DFT results

PBEsol predicts that Al$_{6}$RhTi (#123) (remark: without LO-TO splitting) has an ω$_{max}$(Γ) of 364 cm-1. r2SCAN+rVV10 gives SnO (#29) (pressure: 4 GPa) (remark: doubtful: the cell's symmetry or starting geometry may have kept it from a lower structure) a distance from tin to the furthest atom in its first coordination sphere of 2.256 Å and a ΔV/V$_{0}$ of -15.70 %. Measurements on Al2GaN3 (alloy, P63mc) find a band gap of 4.87 eV (film, optical transmittance and reflectance). B3PW91 gives Al$_{2}$GaN$_{3}$ (#164) (pressure: 8 GPa) a computed minimum direct band gap of 6.125 eV. HSEsol+SOC predicts that Mg2SiTe3Se (Cm) (remark: doubtful: it includes the strain energy of another functional's geometry) has an alloy formation enthalpy from the I$\bar{4}$2m parent compounds Mg$_{2}$SiSe$_{4}$ and Mg$_{2}$SiTe$_{4}$ of 7.193 meV atom⁻¹. PBEsol predicts that CaCdAl8O14 (C2) (+0.75% uniaxial strain along [010]) (remark: without LO-TO splitting) has an ω$_{max}$(Γ) of 902 cm-1. HSE06 predicts that Pd2Cu (I4/mmm) has a near-Fermi-level density of states (DOS, window half-width ≈ 0.2 eV) of 0.420 states/eV per atom and an average Fermi velocity of 7.285 10⁵ m/s. SOGGA gives NiSr$_{2}$BaO$_{4}$ (#15) a largest local magnetic moment (spin contribution) of 1.248 Bohr magnetons and an alloy formation enthalpy from the R$\bar{3}$c parent compounds Ba$_{3}$NiO$_{4}$ and Sr$_{3}$NiO$_{4}$ of 14.98 meV atom⁻¹. PBEsol predicts that Al$_{5}$W (#155) (+3.6% [1$\bar{1}$00] uniaxial strain, lateral dimensions fixed) has a computed energy band gap of 0.0 eV.